DFT results

PBE gives a two-dimensional crystal of SeTeV a maximum local spin moment of 1.286 Bohr magnetons.
r²SCAN gives Hf2TiVO8 (space group Cm) (+2% biaxial strain in the (100) plane) a maximum local spin moment of 0.744 Bohr magnetons, a strain energy of 8.418 meV atom⁻¹ and an average in-plane stress (σxx + σyy)/2 (tensile > 0) of 5.084 GPa.
LDA+U predicts that β-H₂NiO₂ (+0.75% equibiaxial strain in (0001)) has a maximum local spin moment of 1.673 Bohr magnetons, a strain energy of 0.539 meV atom⁻¹ and an average in-plane stress (σxx + σyy)/2 (tensile > 0) of 2.007 GPa. When unstrained H2NiO2 (beta, brucite type, P-3m1) is measured, the ordered moment is 2 μB (powder, for Ni, neutron diffraction).
PBE+U predicts that vaterite-type gadolinium borate (space group C2/c) has a maximum local spin moment of 6.840 Bohr magnetons.
PBE gives Ba₂FeLaO₆ (space group Fm3̄m) a maximum local spin moment of 2.340 Bohr magnetons.
PBE+U predicts that O₄TiV (space group Pmn2₁) ([001]–[100] shear strain: +6.75%) has a maximum local spin moment of 1.001 Bohr magnetons.
PBE+U predicts that CoF₁₁LiTi₂ (space group C2/m) has a maximum local spin moment of 2.810 Bohr magnetons.
PBE+U predicts that Ag₂F₇FeGa (space group Imma) has a maximum local spin moment of 3.780 Bohr magnetons.
rSCAN predicts that FeCl2 (space group C2/m) (on the lattice of MnCl2) has a maximum local spin moment of 3.605 Bohr magnetons. In experiments on unstrained FeCl2 (hexagonal, R-3m), the ordered moment is 4.4 μB (for Fe, neutron diffraction).
PBE+U gives Co₂O₄Rh (space group Cm) a maximum local spin moment of 2.580 Bohr magnetons.
PBEsol gives α-BFO (uniaxial strain ∥ [11̄00]: -1%) a maximum local spin moment of 3.606 Bohr magnetons, a strain energy of 0.443 meV atom⁻¹ and a uniaxial stress (tension positive) of -1.097 GPa. When unstrained BiFeO3 (R3c) is measured, the ordered moment is 3.8 μB (for Fe, approximate).
PBE predicts that Al₁₅La₄V (space group R3̄m) has a maximum local spin moment of 1.630 Bohr magnetons.
PBEsol0 predicts that MgNi2O3 (space group P-3m1) (-3% biaxial strain in the (0001) plane) has a maximum local spin moment of 1.700 Bohr magnetons.
r²SCAN gives copper aluminate spinel a maximum local spin moment of 0.661 Bohr magnetons.
PBE gives PbFe2ZrO6 (space group R3) a maximum local spin moment of 3.740 Bohr magnetons.
revPBE gives spinel cadmium chromium selenide (space group Fd3̄m) a maximum local spin moment of 2.830 Bohr magnetons.